Relaxed structures from a DFT study of Mn on Ti's site in BaTiO3 (R3m)

They can include metastable forms and reference structures, such as a clean host or a free molecule. Learned potentials proposed many of the starting structures, and made any amorphous part.

A periodic cell (Ba26MnO78Ti25, charge +3, atomic moments summing to 1.9 μB), relaxed in r2SCAN:
130
Lattice="-2.8399 11.4772 -4.6628 -8.5196 -1.6396 -9.3255 -5.6797 6.5584 9.3255" pbc="T T T"
Ba -11.427 9.907 -13.805
O -9.906 9.006 -11.574
O -9.964 4.164 -11.444
Mn -11.598 9.98 -10.184
O -11.433 8.399 -9.259
O -10.153 10.608 -9.293
Ba -8.616 8.272 -9.221
O -12.8 10.677 -9.196
O -8.578 3.297 -9.121
O -10.024 5.839 -9.128
O -7.202 10.699 -9.141
O -14.24 13.165 -9.148
Ti -8.529 1.774 -8.116
Ti -11.427 6.452 -8.014
Ti -8.465 11.623 -7.952
Ba -8.573 4.963 -6.873
Ba -11.412 9.889 -6.858
Ba -5.734 9.903 -6.875
O -9.966 12.284 -6.886
O -10.01 2.497 -6.786
O -7.17 2.499 -6.806
O -5.745 4.926 -6.789
O -11.405 4.992 -6.841
O -7.176 7.439 -6.795
O -12.837 7.471 -6.82
O -9.981 7.456 -6.81
O -8.579 9.858 -6.82
O -12.803 12.335 -6.844
O -8.592 -0.116 -6.704
Ti -5.728 3.328 -5.78
Ti -8.611 8.227 -5.803
Ti -11.423 3.214 -5.716
Ti -11.508 13.202 -5.739
O -12.764 13.935 -4.558
O -5.744 1.644 -4.473
Ba -8.56 1.683 -4.515
O -9.966 4.17 -4.47
O -7.175 4.152 -4.468
O -4.297 4.157 -4.458
Ba -11.424 6.597 -4.535
O -8.569 6.587 -4.482
Ba -5.742 6.601 -4.538
O -12.796 9.089 -4.464
O -9.999 9.072 -4.475
O -7.125 9.087 -4.465
O -4.301 9.068 -4.469
Ba -14.267 11.536 -4.526
O -11.387 11.488 -4.484
Ba -8.587 11.547 -4.532
O -15.633 13.969 -4.506
O -9.944 13.989 -4.482
O -5.733 11.481 -4.446
Ti -8.588 4.955 -3.466
Ti -2.893 4.99 -3.471
Ti -11.425 9.878 -3.468
Ti -5.845 9.892 -3.44
Ti -14.359 14.863 -3.399
O -4.329 0.856 -2.173
O -8.553 3.294 -2.163
Ba -5.733 3.349 -2.198
Ba -11.436 3.353 -2.189
Ba -8.588 8.239 -2.208
Ba -14.234 8.258 -2.227
Ba -2.909 8.284 -2.171
O -14.222 13.125 -2.155
Ba -11.415 13.178 -2.23
Ba -5.744 13.154 -2.199
O -12.783 15.625 -2.156
O -2.894 3.289 -2.115
O -12.814 5.813 -2.118
O -10.009 5.803 -2.143
O -7.124 5.811 -2.128
O -4.335 5.803 -2.124
O -11.406 8.224 -2.13
O -5.728 8.237 -2.133
O -12.837 10.721 -2.135
O -9.932 10.725 -2.126
O -7.115 10.7 -2.141
O -8.561 13.133 -2.114
O -4.179 10.781 -2.043
Ti -14.251 11.554 -1.158
Ti -2.785 1.757 -1.053
Ti -11.416 6.588 -1.132
Ti -5.737 6.605 -1.144
Ti -8.607 11.546 -1.105
Ba -8.582 4.961 0.115
Ba -2.902 4.964 0.121
Ba -11.401 9.888 0.105
Ba -5.751 9.87 0.139
Ba -8.614 14.822 0.131
O -4.333 2.515 0.214
O -1.485 2.508 0.193
O -11.386 4.944 0.164
O -5.729 4.947 0.208
O -12.884 7.44 0.231
O -9.978 7.444 0.212
O -7.185 7.443 0.213
O -4.287 7.465 0.211
O -8.574 9.865 0.213
O -12.808 12.358 0.205
O -10 12.357 0.196
O -7.095 12.366 0.209
O -11.422 14.777 0.21
Ti -5.745 3.331 1.19
Ti -8.592 8.23 1.192
Ti -11.444 13.176 1.197
Ti -5.899 13.218 1.381
O -7.171 4.163 2.541
O -4.273 4.173 2.55
Ba -11.452 6.588 2.485
O -8.581 6.592 2.542
Ba -5.749 6.593 2.462
O -10.033 9.08 2.547
O -7.118 9.098 2.547
Ba -8.603 11.527 2.465
O -5.718 11.534 2.506
O -7.136 13.976 2.484
O -8.573 16.42 2.546
O -9.962 14.007 2.551
Ti -8.608 4.969 3.525
Ti -5.745 9.881 3.532
Ti -8.688 14.893 3.635
Ba -8.556 8.261 4.789
O -7.126 5.817 4.884
O -4.326 5.804 4.866
O -5.72 8.235 4.855
O -7.166 10.73 4.86
O -8.57 13.138 4.869
Ti -5.735 6.612 5.86
O -7.182 7.448 7.211

A periodic cell (Ba26MnO78Ti25, charge +1, atomic moments summing to 2 μB), relaxed in r2SCAN with forces of up to 0.16 eV/Å left:
130
Lattice="-2.8399 11.4772 -4.6628 -8.5196 -1.6396 -9.3255 -5.6797 6.5584 9.3255" pbc="T T T"
Ba -11.362 9.814 -13.933
O -9.915 4.102 -11.525
O -10.039 9.022 -11.517
Mn -11.367 9.719 -10.547
Ba -8.539 8.184 -9.296
O -11.362 8.357 -9.31
O -8.527 3.243 -9.202
O -9.978 5.775 -9.198
O -12.838 10.66 -9.205
O -9.891 10.651 -9.201
O -7.111 10.651 -9.202
O -14.204 13.111 -9.231
Ti -8.511 1.69 -8.228
Ti -8.521 11.446 -8.228
Ti -11.363 6.404 -8.091
Ba -11.361 9.822 -6.98
Ba -5.677 9.817 -6.973
O -7.098 2.438 -6.865
O -9.959 2.46 -6.857
O -11.359 4.93 -6.917
Ba -8.504 4.903 -6.948
O -5.69 4.858 -6.867
O -12.792 7.392 -6.883
O -9.939 7.388 -6.887
O -7.137 7.37 -6.869
O -8.518 9.791 -6.863
O -12.76 12.297 -6.88
O -9.961 12.292 -6.872
O -8.519 -0.166 -6.725
Ti -5.673 3.246 -5.881
Ti -8.532 8.176 -5.898
Ti -11.351 13.089 -5.901
Ti -11.362 3.171 -5.819
Ba -8.51 1.594 -4.623
Ba -11.363 6.542 -4.61
Ba -5.677 6.525 -4.641
Ba -14.204 11.453 -4.644
Ba -8.524 11.461 -4.637
O -5.675 1.599 -4.538
O -9.924 4.101 -4.548
O -7.131 4.091 -4.535
O -4.235 4.092 -4.536
O -8.529 6.511 -4.54
O -12.756 9.018 -4.541
O -9.966 9.013 -4.537
O -7.083 9.004 -4.544
O -4.292 9.005 -4.534
O -11.363 11.438 -4.542
O -5.679 11.42 -4.524
O -15.595 13.928 -4.536
O -12.808 13.933 -4.544
O -9.916 13.937 -4.542
Ti -8.524 4.892 -3.559
Ti -2.837 4.9 -3.554
Ti -11.359 9.821 -3.563
Ti -5.717 9.78 -3.576
Ti -14.171 14.715 -3.578
Ba -11.364 3.261 -2.299
Ba -5.674 3.257 -2.306
Ba -14.201 8.175 -2.306
Ba -8.531 8.174 -2.296
Ba -2.846 8.177 -2.283
Ba -11.35 13.1 -2.3
Ba -5.665 13.068 -2.296
O -4.227 0.815 -2.198
O -8.522 3.234 -2.207
O -2.83 3.231 -2.192
O -12.759 5.734 -2.197
O -9.971 5.735 -2.199
O -7.075 5.739 -2.208
O -4.287 5.735 -2.202
O -11.371 8.154 -2.196
O -5.682 8.163 -2.212
O -7.111 10.646 -2.206
O -12.809 10.665 -2.206
O -9.91 10.655 -2.21
O -4.17 10.663 -2.187
O -14.204 13.09 -2.217
O -8.515 13.074 -2.207
O -12.776 15.567 -2.209
Ti -2.839 1.609 -1.221
Ti -11.36 6.536 -1.216
Ti -5.691 6.534 -1.227
Ti -14.189 11.483 -1.243
Ti -8.516 11.456 -1.226
Ba -8.518 4.904 0.03
Ba -2.852 4.883 0.026
Ba -11.345 9.822 0.027
Ba -5.669 9.812 0.03
Ba -8.534 14.733 0.03
O -4.285 2.455 0.132
O -11.367 4.871 0.135
O -5.674 4.882 0.129
O -9.918 7.374 0.128
O -7.124 7.371 0.124
O -4.225 7.419 0.126
O -8.519 9.793 0.126
O -12.768 12.288 0.124
O -9.972 12.29 0.121
O -7.083 12.304 0.125
O -11.367 14.706 0.123
O -1.384 2.445 0.171
O -12.817 7.369 0.161
Ti -5.684 3.252 1.105
Ti -8.524 8.175 1.106
Ti -11.363 13.098 1.104
Ti -5.681 13.066 1.116
Ba -11.376 6.523 2.374
Ba -5.698 6.528 2.37
O -5.687 11.446 2.447
Ba -8.53 11.458 2.359
O -7.132 4.094 2.457
O -4.22 4.112 2.462
O -8.523 6.511 2.457
O -9.969 9.007 2.456
O -7.069 9.017 2.458
O -9.921 13.93 2.456
O -7.128 13.939 2.45
O -8.52 16.354 2.459
Ti -8.534 4.9 3.439
Ti -5.685 9.821 3.441
Ti -8.521 14.739 3.441
Ba -8.519 8.178 4.695
O -7.071 5.736 4.789
O -4.274 5.744 4.778
O -5.674 8.156 4.783
O -7.117 10.653 4.786
O -8.519 13.067 4.793
Ti -5.681 6.541 5.776
O -7.116 7.373 7.125

A periodic cell (Ba26MnO78Ti25, charge -1, atomic moments summing to 3.9 μB), relaxed in r2SCAN with forces of up to 0.15 eV/Å left:
130
Lattice="-2.8399 11.4772 -4.6628 -8.5196 -1.6396 -9.3255 -5.6797 6.5584 9.3255" pbc="T T T"
Ba -11.351 9.844 -13.934
O -9.92 4.111 -11.571
O -9.911 9.014 -11.61
Mn -11.34 9.838 -10.496
O -8.51 3.311 -9.265
Ba -8.538 8.193 -9.333
O -9.942 10.659 -9.278
O -9.96 5.731 -9.223
O -11.36 8.105 -9.156
O -12.795 10.684 -9.239
O -7.138 10.671 -9.226
O -14.191 13.097 -9.226
Ti -8.512 1.583 -8.222
Ti -11.359 6.527 -8.226
Ti -8.529 11.479 -8.241
O -8.511 0.16 -7.012
Ba -8.512 4.914 -6.997
Ba -11.353 9.833 -6.995
Ba -5.679 9.843 -6.984
O -9.976 2.514 -6.912
O -7.054 2.522 -6.912
O -11.369 4.894 -6.872
O -5.663 4.918 -6.893
O -12.812 7.382 -6.875
O -9.902 7.378 -6.873
O -7.115 7.401 -6.891
O -8.527 9.812 -6.906
O -12.755 12.312 -6.901
O -9.971 12.305 -6.908
Ti -11.356 3.273 -5.906
Ti -5.674 3.297 -5.916
Ti -8.519 8.196 -5.907
Ti -11.374 13.125 -5.898
Ba -8.514 1.639 -4.68
Ba -5.67 6.574 -4.652
Ba -8.515 11.481 -4.664
O -5.689 1.607 -4.569
O -9.909 4.117 -4.56
O -7.116 4.119 -4.564
O -4.233 4.12 -4.565
O -8.506 6.543 -4.557
Ba -11.356 6.559 -4.648
O -12.75 9.035 -4.566
O -9.951 9.036 -4.566
O -4.272 9.04 -4.559
O -7.055 9.05 -4.553
O -11.351 11.449 -4.57
Ba -14.192 11.493 -4.645
O -5.673 11.461 -4.564
O -15.595 13.946 -4.58
O -12.793 13.948 -4.57
O -9.909 13.949 -4.565
Ti -8.516 4.926 -3.574
Ti -2.834 4.929 -3.576
Ti -11.359 9.837 -3.574
Ti -5.651 9.856 -3.559
Ti -14.241 14.775 -3.539
Ba -11.355 3.287 -2.312
Ba -5.682 3.28 -2.329
Ba -14.195 8.201 -2.319
Ba -8.509 8.205 -2.323
Ba -2.825 8.234 -2.308
Ba -11.375 13.12 -2.331
Ba -5.636 13.111 -2.325
O -4.247 0.83 -2.247
O -8.515 3.255 -2.236
O -2.851 3.251 -2.247
O -12.753 5.758 -2.232
O -9.953 5.757 -2.237
O -7.071 5.758 -2.228
O -4.276 5.757 -2.231
O -11.343 8.176 -2.245
O -5.668 8.18 -2.225
O -12.787 10.668 -2.245
O -9.905 10.678 -2.232
O -7.106 10.683 -2.226
O -4.195 10.699 -2.235
O -14.194 13.087 -2.232
O -8.508 13.096 -2.233
O -12.744 15.597 -2.231
Ti -2.828 1.647 -1.246
Ti -11.365 6.561 -1.238
Ti -5.664 6.563 -1.239
Ti -14.203 11.44 -1.224
Ti -8.51 11.485 -1.246
O -1.41 2.496 0.048
Ba -8.529 4.918 0.006
Ba -2.828 4.911 0.002
Ba -11.363 9.84 0.005
Ba -5.645 9.848 -0.005
Ba -8.511 14.76 0.007
O -4.277 2.472 0.099
O -11.35 4.9 0.086
O -5.682 4.886 0.099
O -12.779 7.416 0.05
O -9.913 7.401 0.102
O -7.119 7.4 0.103
O -4.248 7.363 0.102
O -8.507 9.818 0.1
O -12.741 12.328 0.102
O -9.953 12.32 0.1
O -7.066 12.315 0.095
O -11.356 14.746 0.103
Ti -5.671 3.277 1.085
Ti -8.516 8.203 1.085
Ti -11.353 13.125 1.086
Ti -5.664 13.118 1.082
Ba -11.385 6.553 2.334
Ba -5.682 6.555 2.337
Ba -8.508 11.482 2.332
O -7.12 4.115 2.434
O -4.237 4.111 2.431
O -8.521 6.538 2.435
O -9.955 9.04 2.433
O -7.073 9.036 2.431
O -5.67 11.456 2.427
O -9.907 13.962 2.43
O -7.119 13.953 2.426
O -8.517 16.384 2.439
Ti -8.52 4.918 3.419
Ti -5.677 9.838 3.419
Ti -8.509 14.768 3.422
Ba -8.523 8.197 4.666
O -7.075 5.757 4.767
O -4.289 5.756 4.771
O -5.685 8.178 4.769
O -7.122 10.676 4.761
O -8.518 13.1 4.762
Ti -5.678 6.561 5.756
O -7.125 7.391 7.096

A periodic cell (Ba26MnO78Ti25, charge -2, atomic moments summing to 4.8 μB), relaxed in r2SCAN:
130
Lattice="-2.8399 11.4772 -4.6628 -8.5196 -1.6396 -9.3255 -5.6797 6.5584 9.3255" pbc="T T T"
Ba -11.357 9.838 -13.926
O -9.83 8.959 -11.653
O -9.93 4.116 -11.552
Mn -11.362 9.838 -10.467
Ba -8.537 8.203 -9.308
O -8.516 3.313 -9.246
O -9.963 5.741 -9.212
O -11.37 8.113 -9.159
O -12.869 10.704 -9.165
O -9.864 10.712 -9.169
O -7.1 10.68 -9.212
O -14.22 13.112 -9.207
Ti -8.517 1.574 -8.188
Ti -11.347 6.551 -8.199
Ti -8.52 11.499 -8.202
O -8.52 0.134 -6.99
Ba -8.522 4.922 -6.975
Ba -11.352 9.844 -6.975
Ba -5.683 9.844 -6.959
O -9.975 2.501 -6.887
O -7.064 2.507 -6.891
O -11.374 4.891 -6.854
O -5.676 4.909 -6.875
O -12.82 7.389 -6.862
O -9.921 7.38 -6.867
O -7.122 7.388 -6.891
O -8.514 9.817 -6.882
O -12.769 12.314 -6.88
O -9.951 12.319 -6.869
Ti -11.357 3.27 -5.879
Ti -5.682 3.279 -5.883
Ti -8.482 8.225 -5.863
Ti -11.405 13.138 -5.862
Ba -8.52 1.625 -4.64
O -5.669 1.644 -4.555
Ba -11.351 6.562 -4.638
Ba -5.686 6.571 -4.636
O -7.135 8.996 -4.58
O -4.295 9.012 -4.581
O -11.356 11.439 -4.551
Ba -14.2 11.492 -4.623
Ba -8.521 11.477 -4.641
O -5.704 11.458 -4.582
O -15.594 13.932 -4.583
O -12.743 13.921 -4.582
O -9.919 4.102 -4.539
O -7.12 4.11 -4.549
O -4.238 4.127 -4.545
O -8.521 6.516 -4.542
O -12.768 9.029 -4.547
O -9.976 9.029 -4.548
O -9.903 13.954 -4.536
Ti -8.52 4.915 -3.551
Ti -2.841 4.925 -3.549
Ti -11.364 9.838 -3.55
Ti -5.624 9.876 -3.527
Ti -14.263 14.774 -3.511
Ba -11.362 3.282 -2.288
Ba -5.686 3.277 -2.3
Ba -14.2 8.202 -2.294
Ba -8.516 8.199 -2.315
Ba -2.835 8.225 -2.292
O -4.378 10.592 -2.327
Ba -11.379 13.118 -2.313
Ba -5.658 13.104 -2.301
O -4.23 0.851 -2.211
O -8.518 3.257 -2.225
O -2.849 3.264 -2.221
O -7.082 5.737 -2.205
O -12.759 5.754 -2.21
O -9.957 5.755 -2.224
O -4.283 5.752 -2.21
O -5.703 8.145 -2.222
O -11.35 8.17 -2.224
O -12.799 10.658 -2.226
O -9.934 10.673 -2.212
O -7.162 10.667 -2.225
O -14.181 13.073 -2.23
O -8.525 13.094 -2.211
O -12.725 15.593 -2.224
Ti -2.833 1.646 -1.217
Ti -11.364 6.552 -1.217
Ti -5.672 6.562 -1.218
Ti -14.205 11.436 -1.198
Ti -8.523 11.482 -1.223
Ba -8.531 4.911 0.03
Ba -2.832 4.919 0.031
Ba -11.373 9.836 0.024
Ba -5.666 9.844 0.013
Ba -8.528 14.76 0.028
O -4.274 2.476 0.13
O -1.41 2.492 0.081
O -11.336 4.897 0.079
O -5.683 4.889 0.125
O -12.785 7.408 0.078
O -9.918 7.393 0.124
O -7.126 7.394 0.122
O -4.255 7.37 0.12
O -8.522 9.812 0.119
O -12.754 12.324 0.113
O -9.974 12.312 0.116
O -7.109 12.311 0.112
O -11.362 14.742 0.117
Ti -5.679 3.28 1.116
Ti -8.522 8.198 1.11
Ti -11.365 13.121 1.111
Ti -5.701 13.127 1.116
Ba -11.384 6.544 2.363
Ba -5.681 6.558 2.36
O -9.96 9.036 2.448
Ba -8.528 11.482 2.357
O -9.92 13.952 2.437
O -7.112 4.119 2.46
O -4.24 4.109 2.457
O -8.521 6.542 2.45
O -7.084 9.035 2.453
O -5.698 11.455 2.461
O -7.141 13.949 2.453
O -8.525 16.38 2.453
Ti -8.53 4.923 3.446
Ti -5.68 9.844 3.443
Ti -8.528 14.765 3.446
Ba -8.524 8.204 4.692
O -7.072 5.76 4.788
O -4.289 5.761 4.792
O -5.687 8.18 4.79
O -7.13 10.676 4.786
O -8.529 13.101 4.785
Ti -5.681 6.563 5.776
O -7.118 7.397 7.118

A periodic cell (Ba26MnO78Ti25, atomic moments summing to 2.9 μB), relaxed in r2SCAN with forces of up to 0.14 eV/Å left:
130
Lattice="-2.8399 11.4772 -4.6628 -8.5196 -1.6396 -9.3255 -5.6797 6.5584 9.3255" pbc="T T T"
Ba -11.362 9.839 -13.924
O -9.915 4.118 -11.549
O -10.005 9.062 -11.524
Mn -11.359 9.841 -10.502
O -11.359 8.212 -9.251
Ba -8.532 8.211 -9.327
O -8.522 3.248 -9.217
O -9.965 5.767 -9.221
O -12.781 10.667 -9.243
O -9.936 10.667 -9.243
O -7.13 10.671 -9.221
O -14.194 13.091 -9.222
Ti -8.521 1.631 -8.227
Ti -11.36 6.568 -8.238
Ti -8.524 11.476 -8.24
Ba -8.517 4.92 -6.986
Ba -11.361 9.844 -6.991
Ba -5.676 9.841 -6.983
O -8.52 -0.056 -6.868
O -9.962 2.475 -6.89
O -7.078 2.473 -6.889
O -11.358 4.904 -6.901
O -5.682 4.895 -6.892
O -12.797 7.4 -6.895
O -9.919 7.401 -6.897
O -7.124 7.398 -6.888
O -8.525 9.816 -6.894
O -12.754 12.313 -6.894
O -9.964 12.31 -6.894
Ti -11.359 3.281 -5.908
Ti -5.68 3.28 -5.907
Ti -8.521 8.197 -5.908
Ti -11.355 13.115 -5.908
Ba -8.519 1.627 -4.664
Ba -5.676 6.561 -4.655
Ba -14.2 11.48 -4.654
Ba -8.517 11.483 -4.651
O -5.683 1.613 -4.557
O -9.917 4.118 -4.563
O -7.124 4.115 -4.558
O -4.235 4.118 -4.557
O -8.519 6.539 -4.56
Ba -11.36 6.562 -4.65
O -12.755 9.035 -4.558
O -9.96 9.035 -4.559
O -7.067 9.041 -4.555
O -4.282 9.036 -4.554
O -11.361 11.458 -4.557
O -5.682 11.454 -4.555
O -15.596 13.955 -4.555
O -12.813 13.958 -4.554
O -9.917 13.955 -4.56
Ti -8.522 4.918 -3.577
Ti -2.839 4.928 -3.572
Ti -11.359 9.838 -3.575
Ti -5.681 9.839 -3.569
Ti -14.198 14.759 -3.57
Ba -11.361 3.283 -2.321
Ba -5.679 3.281 -2.324
Ba -14.2 8.196 -2.317
Ba -8.522 8.199 -2.32
Ba -2.839 8.234 -2.315
Ba -11.356 13.121 -2.321
Ba -5.651 13.103 -2.314
O -4.24 0.833 -2.233
O -8.521 3.256 -2.227
O -2.84 3.255 -2.226
O -12.759 5.754 -2.223
O -9.965 5.755 -2.226
O -7.075 5.759 -2.229
O -4.283 5.759 -2.226
O -11.362 8.176 -2.227
O -5.677 8.183 -2.227
O -12.803 10.676 -2.227
O -9.914 10.674 -2.227
O -7.117 10.672 -2.226
O -4.194 10.703 -2.197
O -14.202 13.1 -2.226
O -8.516 13.094 -2.227
O -12.761 15.592 -2.227
Ti -2.837 1.638 -1.239
Ti -11.365 6.557 -1.238
Ti -5.681 6.559 -1.244
Ti -14.198 11.479 -1.245
Ti -8.519 11.477 -1.242
Ba -8.521 4.923 0.011
Ba -2.838 4.923 0.008
Ba -11.362 9.835 0.012
Ba -5.666 9.85 0.001
Ba -8.514 14.759 0.009
O -4.282 2.476 0.104
O -1.398 2.475 0.107
O -11.361 4.896 0.108
O -5.678 4.897 0.104
O -12.804 7.393 0.108
O -9.916 7.395 0.106
O -7.122 7.394 0.104
O -4.232 7.409 0.104
O -8.52 9.815 0.104
O -12.757 12.313 0.103
O -9.962 12.314 0.103
O -7.066 12.313 0.103
O -11.359 14.734 0.104
Ti -5.674 3.277 1.09
Ti -8.522 8.199 1.089
Ti -11.36 13.12 1.087
Ti -5.671 13.116 1.086
Ba -5.682 6.563 2.34
Ba -8.517 11.48 2.338
O -7.125 4.116 2.436
O -4.234 4.119 2.435
Ba -11.388 6.544 2.351
O -8.522 6.535 2.437
O -9.963 9.035 2.437
O -7.072 9.037 2.439
O -5.673 11.455 2.43
O -9.913 13.955 2.435
O -7.117 13.951 2.429
O -8.517 16.375 2.44
Ti -8.519 4.92 3.422
Ti -5.681 9.839 3.423
Ti -8.516 14.76 3.422
Ba -8.521 8.199 4.672
O -7.076 5.756 4.77
O -4.282 5.756 4.767
O -5.678 8.175 4.767
O -7.122 10.677 4.768
O -8.518 13.097 4.767
Ti -5.679 6.559 5.76
O -7.123 7.393 7.102

A periodic cell (Ba12MnO36Ti11, charge +3, net moment 4 μB), relaxed in HSE06 with forces of up to 0.11 eV/Å left:
60
Lattice="-5.6797 6.5584 -4.6628 2.8399 8.198 4.6628 5.6797 6.5584 -4.6628" pbc="T T T"
O 1.359 12.335 -6.993
O -2.817 9.775 -6.904
Ba -0.041 9.836 -6.925
O 2.831 9.803 -6.893
O -1.311 12.324 -6.883
O 0.037 14.661 -6.901
O 1.459 17.215 -6.946
Ti -2.993 8.28 -5.855
Ti 2.807 8.37 -5.726
Mn -0.037 13.136 -5.732
O -1.36 13.911 -4.765
O 4.289 9.009 -4.651
O 2.863 6.497 -4.607
Ba -0.073 6.594 -4.593
O -4.226 8.982 -4.599
O 1.494 9.011 -4.637
O -1.304 9.119 -4.554
Ba 2.821 11.504 -4.612
O 0.093 11.679 -4.646
O 1.295 13.778 -4.641
O 2.787 16.242 -4.57
O 1.466 18.822 -4.611
O -2.835 6.512 -4.548
Ti -3.04 5.021 -3.509
Ti 5.64 9.99 -3.546
Ti -0.111 9.763 -3.314
Ti 2.849 14.898 -3.294
Ba -0.056 3.321 -2.332
O 1.563 5.712 -2.314
Ba -2.856 8.227 -2.278
O 0.024 8.216 -2.27
Ba 2.8 8.23 -2.297
O 4.386 10.531 -2.347
O -1.35 10.639 -2.276
O 1.463 10.671 -2.277
O 2.856 13.055 -2.279
Ba -0.086 13.164 -2.272
Ba 5.637 13.163 -2.289
O 1.454 15.523 -2.263
O 4.223 15.565 -2.282
O -1.347 5.777 -2.226
O -2.834 13.044 -2.236
O -1.376 15.593 -2.242
Ti -2.989 11.568 -1.172
Ti 2.647 11.565 -1.151
Ti -0.146 6.601 -1.105
Ba 8.452 14.793 -0.06
O 0.039 4.905 0.05
O -1.36 7.331 0.014
O 1.443 12.276 0.009
Ba 2.826 4.938 0.059
O 1.462 7.391 0.067
O 2.847 9.808 0.061
Ba -0.076 9.891 0.08
Ba 5.64 9.867 0.071
O -1.404 12.31 0.101
O 4.278 12.295 0.051
Ti 2.667 8.308 1.123
Ti 5.501 13.157 1.073
O 1.457 8.991 2.309

A periodic cell (Ba12MnO36Ti11, charge +2, net moment 1 μB), relaxed in HSE06:
60
Lattice="-5.6797 6.5584 -4.6628 2.8399 8.198 4.6628 5.6797 6.5584 -4.6628" pbc="T T T"
O -2.848 9.842 -6.868
O 2.85 9.842 -6.878
O -1.28 12.323 -6.874
O 1.28 12.329 -6.876
O 1.431 17.21 -6.892
O -0.004 14.507 -6.583
Mn -0.001 12.951 -5.993
Ba 2.823 11.483 -4.669
O 0.004 11.862 -4.725
Ba -2.822 11.484 -4.649
O 4.273 13.966 -4.575
Ba 0.008 16.367 -4.632
O 2.873 16.375 -4.562
O -2.831 6.528 -4.521
O 2.837 6.514 -4.516
O -4.317 9.043 -4.483
O 4.316 9.039 -4.491
O -1.362 9.122 -4.534
O 1.363 9.121 -4.54
O 1.541 13.974 -4.529
Ti 5.678 9.956 -3.643
Ti 2.878 14.746 -3.632
Ti -0.001 9.628 -3.414
Ba -0.009 13.167 -2.353
Ba -2.863 8.188 -2.327
O 0.003 8.2 -2.28
Ba 2.863 8.175 -2.331
O -1.43 10.7 -2.263
O 1.431 10.692 -2.28
Ba 5.69 13.15 -2.33
Ba 2.842 17.957 -2.35
O -1.383 5.774 -2.217
O 1.385 5.771 -2.213
O 4.257 10.639 -2.246
O -2.868 13.063 -2.202
O 2.875 13.051 -2.226
O -1.38 15.627 -2.198
O 1.378 15.624 -2.194
O 4.312 15.616 -2.188
Ti 2.844 11.445 -1.321
Ti -2.842 11.464 -1.284
Ti -0.004 16.404 -1.263
Ti 5.688 16.409 -1.264
Ti 0 6.485 -1.247
Ba -0.004 9.836 0.016
Ba 2.845 14.732 -0.043
O -0.002 4.927 0.052
O 1.413 7.406 0.094
O 4.141 7.418 0.135
O 2.811 9.819 0.081
O -1.368 12.319 0.108
O 1.406 12.313 0.067
O 4.28 12.289 0.083
O 7.052 12.298 0.119
Ti 2.805 8.204 1.026
Ti 5.625 13.046 1.003
Ti 0.06 13.059 0.993
Ba 2.841 11.44 2.302
O 1.377 9.066 2.465
Ba 2.84 8.188 4.609

A periodic cell (Ba12MnO36Ti11, charge +1, net moment 2 μB), relaxed in HSE06 with forces of up to 0.11 eV/Å left:
60
Lattice="-5.6797 6.5584 -4.6628 2.8399 8.198 4.6628 5.6797 6.5584 -4.6628" pbc="T T T"
O -2.853 9.804 -6.876
O 2.854 9.812 -6.878
O -1.31 12.296 -6.871
O 1.306 12.3 -6.875
O 1.434 17.215 -6.892
O 0 14.551 -6.705
Mn -0.005 12.967 -5.936
Ba -2.796 11.469 -4.671
Ba 2.794 11.473 -4.68
O 0.003 11.665 -4.677
Ba 0.004 16.341 -4.672
Ba 2.84 21.299 -4.657
O 4.253 13.958 -4.568
O 2.85 16.354 -4.558
O -2.836 6.513 -4.538
O 2.838 6.504 -4.529
O 4.313 9.034 -4.504
O -1.366 9.072 -4.544
O 1.369 9.075 -4.543
O 1.503 13.948 -4.542
O 1.375 18.849 -4.55
Ti 5.681 9.917 -3.638
Ti 2.853 14.736 -3.628
Ti -0.003 9.667 -3.477
Ba -0.003 13.11 -2.374
Ba -2.886 8.162 -2.329
O 0.002 8.204 -2.277
Ba 2.884 8.154 -2.324
Ba 5.685 13.13 -2.337
Ba 2.843 18.005 -2.327
O -1.379 5.768 -2.217
O 1.378 5.765 -2.215
O -1.447 10.683 -2.242
O 1.448 10.674 -2.245
O 4.25 10.651 -2.235
O -2.859 13.062 -2.207
O 2.863 13.052 -2.218
O -1.384 15.591 -2.208
O 1.379 15.595 -2.211
O 4.308 15.596 -2.199
Ti -0.002 6.497 -1.26
Ti 2.846 11.441 -1.307
Ti -2.846 11.457 -1.286
Ti -0.006 16.37 -1.28
Ti 5.686 16.383 -1.273
Ba -0.003 9.82 0.003
Ba 2.841 14.723 -0.034
O -0.002 4.906 0.067
O 1.429 7.394 0.103
O 4.179 7.386 0.122
O 2.833 9.797 0.098
O -1.375 12.303 0.106
O 1.389 12.306 0.095
O 4.292 12.291 0.104
O 1.367 2.479 0.154
Ti 2.827 8.177 1.037
Ti 0.024 13.063 1.014
Ti 5.654 13.051 1.022
Ba 2.839 11.432 2.307
O 1.381 9.041 2.461
